Calculations on a slab cut parallel to the (0001) plane of Ce2O3 (around 12 Å in thickness) with r²SCAN yield a vacuum work function of 2.5 eV. Calculations on trigonal Cs3Cd2PbF9 in P-3m1, no. 164 with PW91 yield an average electron effective mass of 0.53 m_e. Calculations on β-GaSe in P63/mmc with PBE+D3(BJ) yield a unit cell dimension a of 3.770 Å, a cell length c of 15.94 Å, a volumetric mass density of 5.033 g/cc, a mean NN distance of 2.460 Å and an average layer spacing d_avg of 7.972 Å. When it is measured, a = 3.755, c = 15.94 Å (hexagonal) and the density is 5.03 g/cm³ (hexagonal). With GGA-PBEsol, we obtain for an orthorhombic SnSi3(001) slab in Cmcm, no. 63 (4.0 Å slab, dangling bonds saturated with H) a CBM depth below vacuum of 3.0 eV. With GGA-PBEsol, we obtain for an orthorhombic InAlGaAs3(110) slab in C2221, no. 20 (11.0 Å thick) a calculated energy gap of 0.4 eV. Calculations on monoclinic ZnCdSeTe in Cm, no. 8 with HSE06@PBE yield a calculated energy gap of 1.0 eV. Calculations on beta-Sn in I41/amd with r²SCAN yield a density of electronic states g(E) within roughly 0.2 eV on either side of the Fermi level of 0.439 states/eV per atom and an average band velocity magnitude at EF of 13.29 10⁵ m/s. With PBE0, we obtain for wakefieldite (YVO4) a calculated energy gap of 5.2 eV. Experiment gives YVO4 (I41/amd) an optical gap of 4.0 eV (absorption edge, approximate). With GGA-PBE, we obtain for substitutional Al on the Si site in rhombohedral WSiC2 in R3m, no. 160 (substituted fraction x = 1/7) (remark: doubtful: it includes the strain energy of another functional's geometry) an energy of substitution of 0.0 eV. Calculations on rhombohedral ScGaN2 in R-3m, no. 166 with GGA-PBE (remark: doubtful: it includes the strain energy of another functional's geometry) yield a formation enthalpy of -1.0 eV/atom. Calculations on monoclinic BiNbO4 in P2/c, no. 13 with HSE06@PBE yield a calculated smallest valence-to-conduction band gap at the same k-point of 3.770 eV. Measurements on BiNbO4 (P-1) find a band gap of 3.36 eV (powder, diffuse reflectance). With MEAM (force field), we obtain for B2 FeCo in Pm-3m, no. 221 a Debye temperature ΘD from the average sound velocity of 469.5 K.